Computed values

With WC, we obtain for rutile hafnium(IV) oxide (P42/mnm) an atomic volume of 12.5 Å^3/atom. In experiments on HfO2 (P21/c), the volume is 11.53 Å³/atom (diffraction).
With optB88-vdW, we obtain for RuTi (Pm-3m) (at the lattice parameters of RuAl) an elastic constant C44 of 106.0 GPa, a Poisson's ratio (Voigt–Reuss–Hill average) of 0.308, a longitudinal sound speed in the polycrystalline material of 7.160 km/s, a polycrystalline shear wave velocity of 3.774 km/s and a θD from the mean sound velocity of 525.7 K.
Calculations on InCrCN (P4/mmm) with AM05 yield a ΔHf of 0.76 eV atom⁻¹.
Calculations on delafossite AgTaN2 (R-3m) (+0.5% (11-20) biaxial strain) with r2SCAN yield a mh* (harmonic average over directions) of 0.350 m0, a strain energy per atom of 0.810 meV/atom and an average in-plane stress (tensile positive) of 2.174 GPa.
Calculations on HfPt3S7Se (P3m1) (under 4.5 GPa) with optB88-vdW yield a mean density of states in a window of roughly ±0.4 eV centred on EF of 0.119 states/eV per atom.
With LDA, we obtain for C15 Pt2Y a ΔHf of -1.13 eV atom⁻¹.
With PBEsol, we obtain for Ta2Nb3N5 (P-6m2) (+1.6% biaxial strain in the (0001) plane) a lattice strain perpendicular to the (0001) planes of -0.567 %.
Calculations on indium monophosphide (R-3m) with RPBE+D3 yield an atomic volume of 26.2 Å^3/atom. Experiment gives InP (F-43m) a volume of 25.27 Å³/atom (diffraction).
With LDA, we obtain for trimagnesium diantimonide (P-3m1) (uniaxially strained by -1.6% along [0001]) a strain energy per atom of 1.585 meV/atom and an applied uniaxial stress (σ > 0 for tension) of -1.249 GPa.
With SevenNet-l3i5 (machine-learned potential), we obtain for ScInO3 (Cm) an atomic volume of 13.1 Å^3/atom.
Calculations on wurtzite aluminium antimonide with optB88-vdW yield an atomic volume of 30.2 Å^3/atom. Measurements on AlSb (F-43m) find a volume of 28.86 Å³/atom (diffraction).
With RPBE, we obtain for B2 HfPt (Pm-3m) an elastic constant C44 of 45.94 GPa, a Poisson's ratio (Voigt–Reuss–Hill average) of 0.410, a longitudinal sound speed in the polycrystalline material of 3.592 km/s, a polycrystalline shear wave velocity of 1.401 km/s and a θD from the mean sound velocity of 177.6 K.
Calculations on an isolated sheet of zinc monoxide (biaxially strained in plane by +1.5%) with PBE+D3 yield a conduction band minimum below the vacuum level of 3.56 eV.
Calculations on TiRuO4 (P21/c) with PBE yield a net magnetic moment μ of 0.10 μB per atom.
With PBE+D3(BJ), we obtain for VReSe4 (P-6m2) (at the lattice parameters of MoReSe4) a mean density of states in a window of roughly ±0.2 eV centred on EF of 0.798 states/eV per atom, a spin polarization P close to the Fermi level of -7.57 % and a largest atomic spin magnetic moment of 0.614 μ_B.
With PW91, we obtain for InGaO3 (R-3) (+1.6% (0001) biaxial strain) an average electron effective mass of 0.15 m0.